Within PET-MAD-S 1.6 (machine-learned potential), La₇In in Fm3̄m, cubic (remark: without LO-TO splitting) is found to have an ω_max(Γ) of 88 1/cm. Within optPBE-vdW, Ti3Se4Te2 in P3m1 is found to have an E_f of -1.01 eV/atom. Within HSE06, hexagonal Mn₃Ge (+2.4% biaxial strain in the (11-20) plane) is found to have an electronic density of states near the Fermi level (within about 0.2 eV) of 0.535 states/eV per atom, a spin polarization near EF of -51.76 %, a largest local magnetic moment (spin contribution) of 4.305 Bohr magnetons, a strain energy Es of 8.285 meV per atom and an average in-plane stress (σxx + σyy)/2 (tensile > 0) of 3.168 GPa. When unstrained Mn3Ge (D0_19, P63/mmc) is measured, the ordered moment is 2.4 μB (for Mn, 77 K, composition Mn3.4Ge). Within PET-OMAD-S (machine-learned potential), SrHg in Pm-3m is found to have a polycrystalline P-wave velocity of 2.647 km/s, a transverse elastic wave velocity in the polycrystal of 1.518 km/s and a Debye temperature ΘD from the average sound velocity of 161.6 K. Within HSE06, alpha-SnS in Pnma, orthorhombic (-2% uniaxial strain along [001]) is found to have a theoretical electronic band gap of 1.37 eV. Experiment gives unstrained SnS (orthorhombic (GeS-type, Pnma)) a band gap of 1.16 eV (single crystal, 20 K, x-polarised optical absorption). KNa2H2F in Amm2 was studied in r2SCAN+D4, where its E_f equals -1.14 eV/atom. Rb4Au4Se2TeS in Imm2 was studied in PBEsol, where its theoretical lowest direct bandgap equals 1.959 eV. Within B3LYP+SOC, K₃LuNb₂O₈ in P3̄m1, trigonal is found to have a theoretical lowest direct bandgap of 6.316 eV.